{"formula": "Ga₃TeS₂", "case": "2D sheet", "xc": "rSCAN", "electron affinity [eV]": 3.94}
{"formula": "tetragonal silicon(IV) sulfide(110) surface", "case": "13.4 Å thick", "xc": "PBE", "mean distance to the nearest neighbour [Å]": 2.115, "distance between the film's outermost nuclei [Å]": 13.89, "shortest distance between two atoms [Å]": 1.955}
{"formula": "ordered Ge₁.₅Si₁.₅N₄", "sg": "Cc, No. 9", "case": "In_Ge (site 1 of 3), 1 in every 6 substituted", "xc": "r²SCAN", "remark": "doubtful: it includes the strain energy of another functional's geometry", "substitution energy [eV]": 3.06}
{"formula": "B11 TiAg(100) surface", "sg": "P4/nmm, No. 129", "case": "7.2 Å thick", "xc": "PET-OMAD-S (machine-learned potential)", "surface energy [J/m2]": 1.83}
{"formula": "pyrite-type CdS2", "sg": "Pa-3", "case": "(001) surface, 6.3 Å film", "xc": "HSE06@PBE", "theoretical smallest direct gap [eV]": 2.566}
{"formula": "KInS2", "sg": "R-3m", "case": "(11-20) surface, 7.8 Å film", "xc": "PBE", "remark": "doubtful: it includes the strain energy of another functional's geometry", "surface energy [J/m2]": 0.14}
{"formula": "ordered Hf₀.₅Ti₀.₅O₂(100) surface", "sg": "Pmn2₁, No. 31", "case": "3.9 Å thick", "xc": "PBEsol", "electron affinity [eV]": 3.41}
{"formula": "reidite (ZrSiO4)", "sg": "I41/a", "xc": "PBE", "theoretical widest gap near the Fermi level [eV]": 4.308, "theoretical gap between filled and empty levels [eV]": 4.308, "experimental value": "ZrSiO4 (body-centred tetragonal, I41/amd): band gap 6.5 eV (approximate)"}
{"formula": "InB₅N₆", "sg": "P31m, No. 157", "xc": "PET-MAD-S 1.6 (machine-learned potential)", "bulk modulus [GPa]": 334}
{"formula": "Sc₂GaN₃(110) surface", "sg": "I4/mmm, No. 139", "case": "8.8 Å thick", "xc": "r²SCAN", "ionization energy [eV]": 3.99}
{"formula": "BeZnO2", "sg": "I-42d", "case": "neutral Zn vacancy, 32-atom cell", "xc": "r²SCAN", "net spin moment of the cell [μB]": 2, "largest spin moment on one atom [μB]": 0.411}
{"formula": "SrFe2As2", "sg": "I4/mmm", "xc": "SevenNet-0 (machine-learned potential)", "volume [Å³/atom]": 18.4, "experimental value": "volume 19.04 Å³/atom (diffraction)"}
{"formula": "WMoCuAl₅", "sg": "P4/mmm, No. 123", "case": "Ta_Mo, 1 in every 4 substituted", "xc": "SevenNet-0 (machine-learned potential)", "substitution energy [eV]": 0.38}
{"formula": "Si₄C₃Ge", "sg": "Amm2, No. 38", "case": "neutral Ge_C (site 2 of 2), simulation box of 32 atoms", "xc": "PBEsol", "density of states within about 0.4 eV of the Fermi level [states/eV per atom]": 0.138}
{"formula": "InGa₂Al₂Sb₅(100) surface", "sg": "Imm2, No. 44", "case": "8.9 Å thick", "xc": "PBE+D3", "remark": "doubtful: it includes the strain energy of another functional's geometry", "surface energy [J/m2]": 0.61}
{"formula": "delafossite LaCuO₂(11-20) surface", "case": "7.7 Å thick", "xc": "r²SCAN", "ionization energy [eV]": 3.71}